Calculations on Cs₂MoF₅ (space group P4/mmm, #123) (-0.75% (001) biaxial strain) with r2SCAN+SOC (remark: not the ground state) yield a largest local spin magnetic moment μ_spin of 2.560 μ_B and a magnitude of the largest atomic orbital magnetic moment of 0.060 μ_B.

Calculations on MnHfF₆ (space group R3̄, #148) with HSE06 yield a largest local spin magnetic moment μ_spin of 4.492 μ_B.

With HSE06, we obtain for Fr2MnCl6 (space group Fm-3m) a largest local spin magnetic moment μ_spin of 3.246 μ_B.

With PBEsol, we obtain for hexagonal GOS (space group P3̄m1, #164) a largest local spin magnetic moment μ_spin of 6.853 μ_B. In experiments on it, the ordered moment is 6.78 μB (powder, for Gd, 1.8 K, magnetisation plateau above 12 T).

With PBEsol, we obtain for GeCu₂O₄ (space group C2/c, #15) ([100] axis strained uniaxially by -1.2%) a largest local spin magnetic moment μ_spin of 0.562 μ_B, an energy difference ΔE with respect to the unstrained lattice of 1.067 meV per atom and a uniaxial stress σ (positive in tension) of -2.561 GPa. Measurements on unstrained GeCu2O4 (I41/amd) find an ordered moment of 0.89 μB (for Cu, 2 K, neutron powder diffraction).

With HSE06, we obtain for CrBr₂Cl (space group P1, #1) a largest local spin magnetic moment μ_spin of 2.945 μ_B.

Calculations on MnHg₃Se₄ (space group P4̄2m, #111) with r2SCAN yield a largest local spin magnetic moment μ_spin of 4.401 μ_B.

With PBEsol+U, we obtain for Fe2PbO4 (space group Fd-3m) (remark: not the ground state) a largest local spin magnetic moment μ_spin of 4.341 μ_B.

Calculations on VFeF₆ (space group R3̄, #148) (+2% equibiaxial strain in (0001), other strain components zero) with HSE06 yield a largest local spin magnetic moment μ_spin of 4.265 μ_B.

Calculations on A-type gadolinia (-2.4% (101̄0) biaxial strain) with PBEsol yield a largest local spin magnetic moment μ_spin of 6.838 μ_B, an energy difference ΔE with respect to the unstrained lattice of 7.262 meV per atom and an average in-plane normal stress (+ tensile, − compressive) of -3.532 GPa.

Calculations on SrMoF₆ (space group P312, #149) (+0.8% (112̄0) biaxial strain) with HSE06 yield a largest local spin magnetic moment μ_spin of 1.287 μ_B, an energy difference ΔE with respect to the unstrained lattice of 0.280 meV per atom and an average in-plane normal stress (+ tensile, − compressive) of 0.335 GPa.

With PBEsol, we obtain for LaMnAsO₆ (space group P312, #149) (keeping the LaMnSbO₆ lattice) a largest local spin magnetic moment μ_spin of 2.550 μ_B.

Calculations on MnAl₂Te₄ (space group I4̄2m, #121) with LDA yield a largest local spin magnetic moment μ_spin of 4.038 μ_B.

With PBEsol, we obtain for Mn2FePb (space group F-43m) (remark: not the ground state) a largest local spin magnetic moment μ_spin of 3.051 μ_B.

With r2SCAN, we obtain for wolframite nickel(II) tungstate (+1.5% (100) biaxial strain) (remark: not the ground state) a largest local spin magnetic moment μ_spin of 1.682 μ_B, an energy difference ΔE with respect to the unstrained lattice of 4.314 meV per atom and an average in-plane normal stress (+ tensile, − compressive) of 4.328 GPa. When unstrained NiWO4 (P2/c) is measured, the ordered moment is 2.25 μB (single crystal, for Ni, single-crystal neutron diffraction).

Calculations on La2Mn2O3Te2 (space group Immm) with optB86b-vdW yield a largest local spin magnetic moment μ_spin of 4.080 μ_B.

With HSE06, we obtain for FeAlH₆ (space group R3̄, #148) a largest local spin magnetic moment μ_spin of 0.941 μ_B.

With HSE06, we obtain for manganese(II) hexafluorotitanate (space group Fm3̄m, #225) (ε = +2% along [111], all other strain components zero) a largest local spin magnetic moment μ_spin of 4.496 μ_B, an energy difference ΔE with respect to the unstrained lattice of 1.867 meV per atom and a uniaxial stress σ (positive in tension) of 1.891 GPa.

Calculations on CaInCrF₆ (space group P312, #149) with BLYP yield a largest local spin magnetic moment μ_spin of 2.794 μ_B.

Calculations on nickel(II) orthosilicate (space group Fd3̄m, #227) with AM05+SOC yield a largest local spin magnetic moment μ_spin of 1.537 μ_B and a magnitude of the largest atomic orbital magnetic moment of 0.162 μ_B. In experiments on Ni2SiO4 (Pnma), the ordered moment is 2.03 μB (for Ni, 2 K, neutron powder diffraction).

With HSE06, we obtain for CsVS₂ (space group C2/c, #15) (keeping the CsVSe₂ lattice) a largest local spin magnetic moment μ_spin of 1.918 μ_B.

With r2SCAN, we obtain for CaInVF6 (space group P312) (-2.25% uniaxial strain along [0001]) a largest local spin magnetic moment μ_spin of 1.650 μ_B.

With PBEsol, we obtain for AgMn₂InTe₄ (space group I4̄2m, #121) a largest local spin magnetic moment μ_spin of 4.093 μ_B.

With PBEsol+U, we obtain for manganese metasilicate (space group R3̄, #148) a largest local spin magnetic moment μ_spin of 4.599 μ_B.

Calculations on NaRhF₆ (space group R3̄, #148) with r2SCAN yield a largest local spin magnetic moment μ_spin of 1.103 μ_B.

With BEEF-vdW, we obtain for ZrRuNiMg (space group F4̄3m, #216) (keeping the ZrRuNiIn lattice) (remark: doubtful) a largest local spin magnetic moment μ_spin of 0.000 μ_B.

With r2SCAN, we obtain for LiFeF6 (space group R-3) (+1.8% shear strain between [0001] and [11-20]) a largest local spin magnetic moment μ_spin of 2.386 μ_B, an energy difference ΔE with respect to the unstrained lattice of 0.281 meV per atom and a shear stress σs of 0.442 GPa.

Calculations on Ba2HoSbO6 (space group Fm-3m) (-3% biaxial strain in the (001) plane) with HSE06 (remark: not the ground state) yield a largest local spin magnetic moment μ_spin of 3.932 μ_B.

With LDA, we obtain for K3MgCuBiO6 (space group C2) (remark: doubtful: the run may have ended in a false, metastable or unconverged electronic or spin state) a largest local spin magnetic moment μ_spin of 0.000 μ_B.

Calculations on Rb₂VF₄ (space group I4/mmm, #139) (+0.5% (001) biaxial strain) with EV93 yield a largest local spin magnetic moment μ_spin of 2.694 μ_B.

Calculations on rhombohedral nickel trifluoride (space group R3̄c, #167) with WC yield a largest local spin magnetic moment μ_spin of 0.824 μ_B.

With r2SCAN, we obtain for 2H-VTe2 (space group P63/mmc) a largest local spin magnetic moment μ_spin of 1.233 μ_B.